Relaxed structures from a DFT study of Ti on Al's site in AlSb (F-43m)

They can include metastable forms and reference structures, such as a clean host or a free molecule. Learned potentials proposed many of the starting structures, and made any amorphous part.

A periodic cell (Al26Sb27Ti, charge -1, net moment 2 μB), relaxed in HSE06:
54
Lattice="9.2372 0 -9.2372 0 9.2372 -9.2372 9.2372 9.2372 0" pbc="T T T"
Al 12.313 12.317 -18.454
Al 15.39 15.386 -18.451
Sb 10.809 10.824 -16.904
Sb 13.851 13.85 -16.941
Sb 16.884 16.881 -16.882
Al 12.313 9.274 -15.399
Al 9.259 12.317 -15.4
Al 15.393 12.318 -15.391
Al 12.318 15.387 -15.394
Al 18.453 15.388 -15.387
Al 15.393 18.452 -15.391
Sb 10.778 7.704 -13.867
Sb 7.695 10.784 -13.865
Sb 13.856 10.777 -13.856
Sb 10.771 13.85 -13.86
Sb 13.854 16.94 -13.856
Sb 16.94 13.853 -13.85
Al 12.314 6.172 -12.312
Al 9.236 9.239 -12.327
Al 15.398 9.274 -12.311
Al 6.163 12.316 -12.312
Al 12.32 12.317 -12.319
Al 18.454 12.319 -12.313
Al 9.261 15.385 -12.322
Al 15.393 15.391 -12.317
Al 12.32 18.452 -12.316
Sb 10.779 4.621 -10.779
Sb 7.697 7.702 -10.777
Sb 13.869 7.703 -10.775
Sb 4.611 10.784 -10.779
Sb 10.776 10.776 -10.776
Sb 16.901 10.827 -10.809
Sb 7.7 13.863 -10.774
Sb 13.86 13.852 -10.77
Sb 10.829 16.881 -10.826
Al 15.396 12.318 -9.256
Al 12.323 15.388 -9.256
Al 9.236 6.154 -9.237
Al 6.149 9.239 -9.238
Al 12.326 9.239 -9.235
Al 9.239 12.32 -9.234
Ti 9.233 18.437 -9.24
Sb 7.694 4.619 -7.695
Sb 4.608 7.704 -7.695
Sb 10.778 7.701 -7.697
Sb 7.698 10.776 -7.697
Sb 13.864 10.782 -7.691
Sb 10.778 13.865 -7.695
Al 6.163 6.172 -6.159
Al 12.314 12.315 -6.157
Al 9.239 9.238 -6.147
Sb 4.62 4.627 -4.617
Sb 7.698 7.704 -4.603
Sb 10.78 10.781 -4.606

A periodic cell (Al26Sb27Ti, charge -3), relaxed in HSE06 with forces of up to 0.11 eV/Å left:
54
Lattice="9.2372 0 -9.2372 0 9.2372 -9.2372 9.2372 9.2372 0" pbc="T T T"
Al 12.324 12.317 -18.457
Sb 10.819 10.853 -16.877
Sb 13.865 13.865 -16.941
Sb 16.942 16.849 -16.914
Al 12.303 9.243 -15.411
Al 9.267 12.339 -15.398
Al 15.424 18.422 -15.423
Sb 10.776 7.695 -13.874
Sb 7.704 10.781 -13.883
Sb 13.855 10.754 -13.863
Sb 10.774 13.894 -13.866
Sb 16.924 13.865 -13.853
Sb 13.851 16.961 -13.867
Al 9.237 9.221 -12.334
Al 6.143 12.276 -12.326
Al 12.308 12.315 -12.342
Al 9.264 15.377 -12.287
Al 15.382 15.383 -12.334
Al 12.251 18.408 -12.303
Sb 10.777 4.622 -10.789
Sb 7.682 7.703 -10.786
Sb 13.889 7.686 -10.78
Sb 4.588 10.763 -10.796
Sb 10.774 10.787 -10.792
Sb 16.888 10.83 -10.819
Sb 7.683 13.826 -10.784
Sb 13.841 13.88 -10.796
Sb 10.691 16.961 -10.738
Al 12.324 9.222 -9.26
Al 15.393 12.33 -9.3
Al 12.229 15.376 -9.302
Ti 9.178 0.059 -9.168
Al 9.23 6.143 -9.249
Al 6.119 9.206 -9.246
Al 9.223 12.279 -9.241
Al 6.184 15.353 -9.226
Sb 7.68 4.619 -7.706
Sb 4.57 7.671 -7.727
Sb 10.772 7.708 -7.715
Sb 7.662 10.755 -7.697
Sb 13.889 10.768 -7.729
Sb 10.766 13.829 -7.704
Al 6.143 6.157 -6.181
Al 12.316 6.152 -6.17
Al 9.221 9.212 -6.159
Al 12.313 12.272 -6.178
Al 9.242 15.337 -6.155
Al 6.146 12.296 -6.149
Sb 4.613 4.607 -4.639
Sb 7.689 7.68 -4.614
Sb 10.764 10.774 -4.631
Al 3.078 6.155 -3.081
Al 6.175 9.242 -3.086
Al 9.215 12.309 -3.1

A periodic cell (Al26Sb27Ti, charge -3, net moment 2 μB), relaxed in HSE06:
54
Lattice="9.2372 0 -9.2372 0 9.2372 -9.2372 9.2372 9.2372 0" pbc="T T T"
Al 12.303 12.318 -18.452
Sb 10.825 10.846 -16.87
Sb 13.846 13.853 -16.94
Sb 16.913 16.861 -16.899
Al 12.302 9.242 -15.403
Al 9.267 12.341 -15.392
Al 15.405 18.429 -15.41
Sb 10.777 7.689 -13.875
Sb 7.704 10.777 -13.879
Sb 13.851 10.761 -13.865
Sb 10.782 13.887 -13.861
Sb 13.84 16.941 -13.86
Sb 16.924 13.851 -13.847
Al 9.245 9.219 -12.334
Al 6.152 12.281 -12.325
Al 12.315 12.305 -12.345
Al 18.444 12.312 -12.319
Al 9.24 15.372 -12.31
Al 15.392 15.382 -12.324
Sb 10.781 4.621 -10.795
Sb 7.691 7.71 -10.785
Sb 13.883 7.686 -10.783
Sb 4.589 10.774 -10.781
Sb 10.784 10.783 -10.797
Sb 16.873 10.834 -10.833
Sb 7.684 13.842 -10.783
Sb 13.832 13.879 -10.799
Sb 10.763 16.903 -10.8
Al 9.234 6.143 -9.254
Al 12.325 9.218 -9.266
Al 15.38 12.335 -9.293
Al 12.268 15.37 -9.273
Ti 9.215 0.027 -9.215
Al 6.128 9.209 -9.241
Al 9.222 12.278 -9.246
Al 6.169 15.363 -9.217
Sb 7.684 4.622 -7.707
Sb 4.577 7.685 -7.71
Sb 10.77 7.713 -7.719
Sb 7.67 10.766 -7.699
Sb 13.873 10.77 -7.722
Sb 10.762 13.838 -7.704
Al 12.308 6.148 -6.18
Al 6.145 6.153 -6.177
Al 9.214 9.21 -6.161
Al 6.145 12.297 -6.154
Al 12.313 12.28 -6.178
Al 9.22 15.352 -6.154
Sb 4.611 4.609 -4.63
Sb 7.678 7.687 -4.612
Sb 10.756 10.778 -4.628
Al 3.079 6.157 -3.081
Al 6.161 9.245 -3.084
Al 12.28 9.199 -3.079

A periodic cell (Al26Sb27Ti, charge -3, net moment 2 μB), relaxed in HSE06:
54
Lattice="9.2372 0 -9.2372 0 9.2372 -9.2372 9.2372 9.2372 0" pbc="T T T"
Al 12.306 12.313 -18.442
Al 15.4 15.39 -18.45
Sb 10.828 10.817 -16.882
Sb 13.842 13.864 -16.939
Sb 16.899 16.891 -16.892
Al 12.317 9.242 -15.391
Al 9.269 12.313 -15.403
Al 15.381 12.316 -15.382
Al 18.447 15.381 -15.391
Al 15.4 18.457 -15.398
Sb 10.779 7.699 -13.865
Sb 7.704 10.789 -13.86
Sb 13.859 10.768 -13.851
Sb 10.776 13.866 -13.872
Sb 13.854 16.946 -13.857
Sb 16.935 13.864 -13.842
Al 6.164 6.15 -12.308
Al 12.315 6.156 -12.309
Al 9.246 9.228 -12.319
Al 15.409 9.251 -12.304
Al 6.173 12.313 -12.301
Al 12.325 12.315 -12.333
Al 18.438 12.312 -12.307
Al 9.262 15.39 -12.315
Al 12.312 18.456 -12.313
Sb 10.781 4.62 -10.784
Sb 7.699 7.718 -10.771
Sb 13.869 7.705 -10.776
Sb 4.613 10.787 -10.769
Sb 10.783 10.802 -10.789
Sb 16.903 10.814 -10.809
Sb 7.702 13.889 -10.772
Sb 13.868 13.86 -10.772
Sb 10.82 16.887 -10.814
Al 12.315 9.23 -9.254
Al 15.409 12.312 -9.269
Al 12.32 15.38 -9.26
Al 9.233 6.14 -9.24
Ti 0.01 9.217 -9.229
Al 6.156 9.228 -9.224
Al 9.231 12.311 -9.242
Sb 7.692 4.621 -7.69
Sb 4.611 7.698 -7.692
Sb 10.768 7.716 -7.708
Sb 7.685 10.803 -7.69
Sb 13.859 10.785 -7.706
Sb 10.769 13.877 -7.704
Al 12.306 6.149 -6.169
Al 6.169 6.156 -6.155
Al 9.22 9.23 -6.16
Al 12.302 12.309 -6.17
Sb 4.618 4.621 -4.617
Sb 7.698 7.708 -4.603
Sb 10.767 10.784 -4.615

A periodic cell (Al26Sb27Ti, charge +1), relaxed in DD-RSH-CAM:
54
Lattice="9.2372 0 -9.2372 0 9.2372 -9.2372 9.2372 9.2372 0" pbc="T T T"
Sb 10.744 10.763 -16.975
Sb 13.845 13.844 -16.934
Sb 16.889 16.904 -16.887
Al 12.318 9.239 -15.393
Sb 13.854 10.787 -13.857
Sb 10.777 13.843 -13.868
Sb 13.855 16.933 -13.857
Sb 10.779 7.714 -13.847
Sb 7.706 10.785 -13.84
Sb 16.933 13.849 -13.844
Al 6.164 6.162 -12.306
Al 9.238 9.239 -12.304
Al 12.313 12.314 -12.313
Sb 10.776 4.64 -10.775
Sb 7.699 7.701 -10.776
Sb 13.848 7.713 -10.777
Sb 4.639 10.785 -10.767
Sb 10.78 10.783 -10.779
Sb 13.866 13.845 -10.776
Sb 7.706 13.853 -10.769
Sb 10.827 16.904 -10.816
Sb 16.957 10.78 -10.75
Al 6.156 3.089 -9.2
Al 3.113 6.138 -9.201
Al 9.236 6.169 -9.236
Al 6.171 9.237 -9.234
Al 12.304 9.238 -9.238
Al 9.239 12.305 -9.236
Ti 9.226 18.378 -9.247
Sb 7.7 4.638 -7.694
Sb 4.629 7.713 -7.692
Sb 10.777 7.7 -7.697
Sb 7.696 10.784 -7.694
Sb 13.837 10.783 -7.702
Sb 10.771 13.854 -7.702
Al 3.078 3.091 -6.154
Al 9.214 3.082 -6.162
Al 6.157 6.166 -6.15
Al 12.309 6.158 -6.166
Al 9.236 9.237 -6.169
Al 6.161 12.314 -6.159
Al 6.135 0.054 -6.133
Al 0.03 6.139 -6.126
Sb 4.62 4.627 -4.618
Sb 7.7 7.712 -4.621
Sb 10.77 10.781 -4.632
Al 3.105 0.053 -3.099
Al 0.03 3.09 -3.079
Al 6.16 3.092 -3.079
Al 9.215 6.135 -3.107
Al 3.084 6.166 -3.083
Al 6.152 9.238 -3.084
Al 3.078 3.085 -0.029
Al 6.128 6.137 -0.028

A periodic cell (Al26Sb27Ti, net moment 1 μB), relaxed in DD-RSH-CAM:
54
Lattice="9.2372 0 -9.2372 0 9.2372 -9.2372 9.2372 9.2372 0" pbc="T T T"
Sb 10.788 10.778 -16.943
Sb 13.841 13.844 -16.937
Sb 16.84 16.884 -16.86
Al 9.239 6.15 -15.373
Al 12.317 9.26 -15.395
Al 9.243 12.308 -15.407
Al 15.395 12.32 -15.394
Sb 10.781 7.71 -13.855
Sb 13.853 10.785 -13.859
Sb 10.773 13.845 -13.867
Sb 13.857 16.932 -13.855
Sb 7.701 10.791 -13.85
Sb 16.938 13.85 -13.845
Al 9.236 3.079 -12.306
Al 6.162 6.157 -12.311
Al 12.314 6.165 -12.312
Al 9.237 9.241 -12.315
Al 15.386 9.26 -12.321
Al 12.317 12.319 -12.316
Sb 10.774 4.626 -10.773
Sb 7.699 7.704 -10.776
Sb 13.853 7.71 -10.778
Sb 4.627 10.792 -10.774
Sb 10.778 10.783 -10.776
Sb 16.911 10.792 -10.782
Sb 13.868 13.847 -10.774
Sb 7.704 13.868 -10.771
Sb 10.877 16.885 -10.846
Ti 9.224 18.352 -9.25
Al 6.161 3.085 -9.231
Al 12.31 3.079 -9.238
Al 3.114 6.14 -9.227
Al 15.363 6.138 -9.241
Al 9.237 6.163 -9.235
Al 6.16 9.241 -9.237
Al 12.316 9.242 -9.233
Al 9.239 12.317 -9.234
Sb 7.703 4.624 -7.695
Sb 4.623 7.71 -7.689
Sb 10.778 7.702 -7.695
Sb 7.697 10.783 -7.695
Sb 13.85 10.792 -7.696
Sb 10.773 13.869 -7.699
Al 3.075 3.093 -6.157
Al 6.165 6.165 -6.157
Al 12.314 6.154 -6.16
Al 9.24 9.241 -6.156
Al 6.13 0.027 -6.128
Sb 4.619 4.631 -4.617
Sb 7.698 7.711 -4.613
Sb 10.774 10.791 -4.619
Al 3.111 0.026 -3.106
Al 6.163 3.094 -3.076
Al 9.242 6.148 -3.097

A periodic cell (Al26Sb27Ti, charge -1, net moment 2 μB), relaxed in DD-RSH-CAM:
54
Lattice="9.2372 0 -9.2372 0 9.2372 -9.2372 9.2372 9.2372 0" pbc="T T T"
Al 12.316 12.321 -18.454
Al 15.386 15.383 -18.452
Sb 10.819 10.836 -16.893
Sb 13.852 13.85 -16.939
Sb 16.869 16.868 -16.866
Al 12.315 9.275 -15.396
Al 9.259 12.32 -15.397
Al 15.393 12.317 -15.392
Al 12.317 15.387 -15.395
Al 18.454 15.384 -15.383
Al 15.388 18.454 -15.386
Sb 10.779 7.705 -13.868
Sb 7.695 10.784 -13.865
Sb 13.856 10.778 -13.856
Sb 10.773 13.849 -13.86
Sb 16.938 13.853 -13.85
Sb 13.854 16.936 -13.856
Al 12.314 6.172 -12.312
Al 9.236 9.239 -12.327
Al 15.395 9.274 -12.314
Al 6.163 12.316 -12.312
Al 12.319 12.316 -12.319
Al 18.454 12.322 -12.316
Al 9.261 15.382 -12.325
Al 15.394 15.391 -12.316
Al 12.325 18.453 -12.321
Sb 10.779 4.621 -10.779
Sb 7.698 7.703 -10.777
Sb 13.869 7.704 -10.776
Sb 4.612 10.785 -10.779
Sb 10.776 10.776 -10.775
Sb 16.89 10.841 -10.82
Sb 7.7 13.864 -10.775
Sb 13.859 13.852 -10.772
Sb 10.845 16.868 -10.842
Al 15.393 12.321 -9.256
Al 12.327 15.385 -9.255
Al 9.236 6.154 -9.237
Al 6.148 9.238 -9.238
Al 12.327 9.239 -9.235
Al 9.239 12.32 -9.234
Ti 9.233 18.434 -9.241
Sb 7.694 4.62 -7.694
Sb 4.608 7.705 -7.694
Sb 10.778 7.702 -7.697
Sb 7.699 10.776 -7.697
Sb 13.864 10.783 -7.692
Sb 10.779 13.865 -7.694
Al 3.077 3.078 -6.157
Al 6.163 6.172 -6.159
Al 9.239 9.237 -6.146
Sb 4.62 4.628 -4.617
Sb 7.698 7.704 -4.602
Sb 10.78 10.781 -4.607

A periodic cell (Al26Sb27Ti, charge -3), relaxed in DD-RSH-CAM:
54
Lattice="9.2372 0 -9.2372 0 9.2372 -9.2372 9.2372 9.2372 0" pbc="T T T"
Al 12.322 12.32 -18.456
Sb 10.826 10.858 -16.87
Sb 13.864 13.866 -16.946
Sb 16.924 16.851 -16.893
Al 12.309 9.242 -15.402
Al 9.265 12.339 -15.393
Al 15.413 18.438 -15.416
Sb 10.779 7.698 -13.872
Sb 7.71 10.779 -13.879
Sb 13.857 10.761 -13.865
Sb 10.774 13.891 -13.859
Sb 16.929 13.86 -13.853
Sb 13.849 16.957 -13.867
Al 9.242 9.216 -12.33
Al 6.146 12.278 -12.328
Al 12.31 12.304 -12.342
Al 18.452 12.31 -12.329
Al 9.244 15.375 -12.303
Al 15.382 15.381 -12.33
Al 12.269 18.428 -12.313
Sb 10.779 4.626 -10.789
Sb 7.683 7.705 -10.785
Sb 13.885 7.69 -10.782
Sb 4.591 10.771 -10.791
Sb 10.776 10.787 -10.792
Sb 16.882 10.834 -10.822
Sb 7.684 13.832 -10.783
Sb 13.833 13.878 -10.794
Sb 10.731 16.934 -10.777
Al 12.322 9.217 -9.262
Al 15.383 12.329 -9.295
Al 12.251 15.374 -9.288
Ti 9.194 0.042 -9.178
Al 9.23 6.141 -9.25
Al 6.119 9.203 -9.245
Al 9.222 12.272 -9.243
Al 6.178 15.36 -9.229
Sb 7.679 4.62 -7.707
Sb 4.573 7.677 -7.718
Sb 10.773 7.708 -7.717
Sb 7.661 10.759 -7.701
Sb 13.878 10.771 -7.728
Sb 10.765 13.832 -7.709
Al 6.141 6.15 -6.178
Al 12.314 6.147 -6.172
Al 9.217 9.207 -6.165
Al 6.146 12.295 -6.153
Al 12.309 12.272 -6.178
Al 9.244 15.338 -6.148
Sb 4.61 4.606 -4.639
Sb 7.68 7.689 -4.618
Sb 10.755 10.774 -4.631
Al 3.082 6.152 -3.082
Al 6.166 9.245 -3.087

A periodic cell (Al26Sb27Ti, charge -3, net moment 2 μB), relaxed in DD-RSH-CAM with forces of up to 0.10 eV/Å left:
54
Lattice="9.2372 0 -9.2372 0 9.2372 -9.2372 9.2372 9.2372 0" pbc="T T T"
Al 12.331 12.334 -18.443
Sb 13.867 13.88 -16.934
Sb 16.914 16.884 -16.893
Sb 10.869 10.878 -16.839
Al 12.326 9.243 -15.382
Al 9.263 12.334 -15.38
Al 15.386 12.305 -15.382
Al 12.315 15.387 -15.398
Al 15.408 18.447 -15.404
Sb 10.784 7.697 -13.866
Sb 7.706 10.782 -13.862
Sb 10.776 13.88 -13.85
Sb 16.934 13.873 -13.853
Sb 13.854 16.959 -13.856
Sb 13.862 10.77 -13.85
Al 9.247 9.218 -12.322
Al 15.402 9.251 -12.314
Al 6.161 12.293 -12.311
Al 12.324 12.305 -12.33
Al 18.445 12.326 -12.323
Al 9.244 15.38 -12.311
Al 15.392 15.386 -12.316
Al 12.299 18.446 -12.308
Sb 10.782 4.627 -10.781
Sb 7.692 7.714 -10.778
Sb 13.877 7.702 -10.778
Sb 4.604 10.781 -10.77
Sb 10.787 10.787 -10.789
Sb 16.876 10.855 -10.839
Sb 7.699 13.86 -10.774
Sb 13.85 13.87 -10.776
Sb 10.803 16.883 -10.81
Al 12.324 9.221 -9.251
Al 15.389 12.325 -9.271
Al 12.303 15.372 -9.258
Ti 9.258 0.049 -9.215
Al 9.233 6.148 -9.241
Al 6.146 9.217 -9.228
Al 9.232 12.287 -9.241
Al 6.177 15.384 -9.218
Sb 7.69 4.627 -7.696
Sb 4.597 7.696 -7.697
Sb 10.775 7.713 -7.703
Sb 7.679 10.788 -7.691
Sb 13.866 10.779 -7.708
Sb 10.77 13.854 -7.705
Al 6.156 6.153 -6.163
Al 9.22 9.221 -6.158
Al 12.309 12.291 -6.167
Al 9.226 15.369 -6.157
Sb 4.615 4.614 -4.621
Sb 7.689 7.703 -4.608
Sb 10.763 10.78 -4.615
Al 3.083 6.154 -3.073
